{"formula": "AlGeO3", "sg": "P-31m", "case": "at 10 GPa", "xc": "PET-MAD-S 1.6 (machine-learned potential)", "volume [A^3/atom]": 10.9}
{"formula": "Pb₆S₅Se", "sg": "C2/m", "xc": "DFT (r2SCAN)", "volume [A^3/atom]": 27.1}
{"formula": "Al₃TiRh₄", "sg": "P4/mmm", "xc": "DFT-PBEsol", "volume [A^3/atom]": 13.5}
{"formula": "wolframite-type MgMoO4", "sg": "P2/c", "case": "at 6 GPa", "xc": "MACE-MPA-0 (machine-learned potential)", "volume [A^3/atom]": 10.9, "experimental value": "MgMoO4 (C2/m) at ambient pressure: volume 13.23 Å³/atom (293 K, diffraction)"}
{"formula": "ZnGe", "sg": "C2/m", "xc": "DFT-PBEsol", "volume [A^3/atom]": 19.1}
{"formula": "SrMg₅As₄", "sg": "P3̄m1", "xc": "DFT (r2SCAN)", "volume [A^3/atom]": 23.0}
{"formula": "Hf₃TaAs", "sg": "Pm3̄m", "xc": "vdW-DF", "volume [A^3/atom]": 24.0}
{"formula": "Ba₃PtO₄", "sg": "I4/mmm", "xc": "PET-MAD-S 1.6 (machine-learned potential)", "volume [A^3/atom]": 18.1}
{"formula": "CdSb2", "sg": "I4122", "case": "-0.75% biaxial strain in the (110) plane", "xc": "MACE-MPA-0 (machine-learned potential)", "volume [A^3/atom]": 33.3}
{"formula": "CuSiSO₂", "sg": "Pmc2₁", "case": "4 GPa", "xc": "rVV10", "volume [A^3/atom]": 13.5}
{"formula": "TaGe₂", "sg": "I4/mmm", "xc": "hybrid DFT (HSE06)", "volume [A^3/atom]": 16.0, "experimental value": "TaGe2 (P6222): volume 15.79 Å³/atom (diffraction)"}
{"formula": "VMnFeSn", "sg": "F4̄3m", "xc": "SCAN", "remark": "doubtful: a missing or small moment may come from starting with too little spin, or none", "volume [A^3/atom]": 13.0}